Calculations on VCo3Ga4 (P4/mmm) with DFT (PBEsol) yield a bulk modulus B of 189 GPa. With r2SCAN meta-GGA, we obtain for β-cristobalite-type GeO2 (I-42d) (remark: without LO-TO splitting) a maximum zone-center phonon frequency (no LO-TO splitting) of 931 cm^-1. As measured, GeO2 (rutile-type, P42/mnm) has a highest zone-centre phonon of 873 cm⁻¹ (300 K, micro-Raman spectroscopy). With r²SCAN+D3(BJ), we obtain for Hf2Se4IBr3 (P1) a volume of 28.6 Å3/atom. Calculations on LaPt2As2 (I4/mmm) with DFT (PBEsol) (remark: without LO-TO splitting) yield a maximum zone-center phonon frequency (no LO-TO splitting) of 217 cm^-1. With DFT (PBEsol), we obtain for β-Ga2O3 (C2/m) (-1% biaxial strain in the (001) plane) a calculated direct band gap of 2.369 eV. Measurements on unstrained Ga2O3 (β, C2/m) find a smallest direct gap of 4.9 eV (ARPES). With HSEsol, we obtain for YPd2Sn (Fm-3m) (at p = 10 GPa) a calculated energy band gap of 0.00 eV. When YPd2Sn (Fm-3m) at ambient pressure is measured, the band gap is 0 eV (a metal, no gap). With r2SCAN meta-GGA, we obtain for cubic BaSi2 (+2.4% biaxial strain parallel to (001)) a lowest optical phonon frequency at Γ (imaginary shown as negative) of 55.13 cm^-1. Calculations on BiAsSe3 (R3m) (at p = 1 GPa) with r²SCAN+D3(BJ) yield a volume change of -2.613 %. With DFT (PBEsol), we obtain for Zr2GeSiO8 (I-4) a volume of 10.1 Å3/atom. Calculations on hexagonal MnCoGe (P63/mmc) (+3% axial strain in the [11-20] direction) with PBEsol+SOC yield an electronic DOS in a window of about ±0.2 eV centered on the Fermi energy of 0.824 states/eV per atom, a largest atomic spin magnetic moment of 2.910 Bohr magnetons and a max. abs. orbital moment on a single atom of 0.020 Bohr magnetons. Experiment gives MnCoGe (hexagonal Ni2In-type, P63/mmc) an ordered moment of 2.4 μB (for Mn, NMR). Calculations on Fr2AgAsCl6 (Fm-3m) with DFT (PBEsol) yield a static dielectric constant κ of 14.0. With r2SCAN meta-GGA, we obtain for Nb5Pd (Cmmm) a volume of 17.4 Å3/atom.